Simulation summary

Q: What does r2SCAN give for Ti$_{2}$ZrGeO$_{8}$ (No. 8) (under 2.5 GPa)?
A: The lattice constant a is 10.57 Å, the b is 3.796 Å, the cell length c is 7.554 Å, the mass density is 4.545 g/cm³, the average nearest-neighbor distance is 1.909 Å and the shortest O–X distance (X in the first shell) is 1.861 Å.

Task: estimate the r²SCAN+rVV10 result for ScSb$_{3}$Se$_{6}$ (No. 166).
Answer: lattice constant a 3.988 Å, cell length c 115.9 Å, mass density 5.520 g/cm³, average nearest-neighbor distance 2.778 Å, shortest Sc–X distance (X in the first shell) 2.630 Å and d$_{max}$ from Sc to its first coordination shell 2.871 Å

Task: estimate the r2SCAN result for CuAl2-type Ta2Ni (I4/mcm).
Answer: lattice constant a 6.195 Å, cell length c 4.842 Å, mass density 15.04 g/cm³ and average nearest-neighbor distance 2.558 Å
In the lab, Ta2Ni (I4/mcm) shows a = 6.197, c = 4.86 Å (diffraction).

Task: estimate the PBEsol result for NiCoFe$_{5}$Mn (No. 71) (+3% equibiaxial strain in (001)).
Answer: lattice constant a 5.716 Å, b 5.791 Å, cell length c 5.429 Å, mass density 8.350 g/cm³, average nearest-neighbor distance 2.445 Å and shortest Fe–X distance (X in the first shell) 2.445 Å

Q: What does HSE06 give for AgAlSe$_{2}$ (silver aluminium selenide) (No. 115) (+1.5% equibiaxial strain in (001))?
A: The lattice constant a is 4.005 Å, the cell length c is 6.242 Å, the mass density is 4.856 g/cm³, the average nearest-neighbor distance is 2.484 Å, the shortest Al–X distance (X in the first shell) is 2.425 Å and the d$_{max}$ from Al to its first coordination shell is 2.425 Å.
In experiments on unstrained AgAlSe2 (chalcopyrite, I-42d), the density is 5.07 g/cm³ (X-ray).

Q: What does r2SCAN give for AlCuRbF$_{6}$ (No. 149)?
A: The lattice constant a is 5.152 Å, the cell length c is 6.046 Å, the mass density is 3.466 g/cm³ and the average nearest-neighbor distance is 1.947 Å.

Q: What does r2SCAN give for triclinic Sn₄Ge₄SeSTe₆ (P-1)?
A: The lattice constant a is 7.440 Å, the b is 8.545 Å, the cell length c is 8.625 Å, the mass density is 6.063 g/cm³, the average nearest-neighbor distance is 2.883 Å and the shortest S–X distance (X in the first shell) is 2.836 Å.

Task: estimate the r2SCAN result for Ni9GeSb2 (P4/mmm) (-3% uniaxial strain along [001]).
Answer: lattice constant a 3.690 Å, cell length c 10.54 Å, mass density 9.767 g/cm³, average nearest-neighbor distance 2.526 Å, shortest Sb–X distance (X in the first shell) 2.586 Å and d$_{max}$ from Sb to its first coordination shell 2.609 Å

Task: estimate the r2SCAN result for kesterite-type ZnCu$_{2}$GeTe$_{4}$.
Answer: lattice constant a 6.023 Å, cell length c 11.99 Å, mass density 5.922 g/cm³ and average nearest-neighbor distance 2.579 Å
Measurements on ZnCu2GeTe4 (stannite, I-42m) find a density of 6.067 g/cm³ (300 K, X-ray).

Task: estimate the r²SCAN+rVV10 result for TaMo$_{2}$VSe$_{8}$ (No. 156) (ε_[11$\bar{2}$0] = -1.5%, uniaxial).
Answer: lattice constant a 3.354 Å, cell length c 26.07 Å, mass density 6.968 g/cm³, average nearest-neighbor distance 2.532 Å, shortest Mo–X distance (X in the first shell) 2.532 Å and d$_{max}$ from Mo to its first coordination shell 2.546 Å

Task: estimate the r²SCAN+D3(BJ) result for Hf$_{5}$S$_{2}$Se$_{6}$Te$_{2}$ (No. 156) (-1.2% equibiaxial strain in (0001)).
Answer: lattice constant a 3.711 Å, cell length c 31.51 Å, mass density 7.447 g/cm³, average nearest-neighbor distance 2.647 Å, shortest Te–X distance (X in the first shell) 2.857 Å and d$_{max}$ from Te to its first coordination shell 2.869 Å

Q: What does r2SCAN give for InB$_{3}$P$_{3}$As (No. 8) (under 6 GPa)?
A: The lattice constant a is 12.82 Å, the b is 3.384 Å, the cell length c is 6.023 Å, the mass density is 4.455 g/cm³, the average nearest-neighbor distance is 2.042 Å and the shortest B–X distance (X in the first shell) is 1.934 Å.

Q: What does r2SCAN give for Tl$_{4}$CdP$_{4}$Se (No. 160) (ε_[1$\bar{1}$00] = +2.4%, uniaxial)?
A: The lattice constant a is 4.350 Å, the cell length c is 52.46 Å, the mass density is 6.675 g/cm³, the average nearest-neighbor distance is 2.608 Å, the shortest Cd–X distance (X in the first shell) is 2.533 Å and the d$_{max}$ from Cd to its first coordination shell is 2.694 Å.

Q: What does r2SCAN give for SnRhCuSe$_{4}$ (No. 74)?
A: The lattice constant a is 7.559 Å, the b is 7.580 Å, the cell length c is 10.64 Å, the mass density is 6.551 g/cm³ and the average nearest-neighbor distance is 2.479 Å.

Q: What does r2SCAN give for NaTaF$_{6}$ (sodium hexafluorotantalate) (No. 132)?
A: The lattice constant a is 4.892 Å, the cell length c is 9.143 Å, the mass density is 4.826 g/cm³ and the average nearest-neighbor distance is 1.957 Å.

Task: estimate the PBEsol result for Al$_{2}$FeSc (No. 63) (AFM stacking of FM (001) layers).
Answer: lattice constant a 3.812 Å, b 9.354 Å, cell length c 7.019 Å, mass density 4.107 g/cm³ and average nearest-neighbor distance 2.500 Å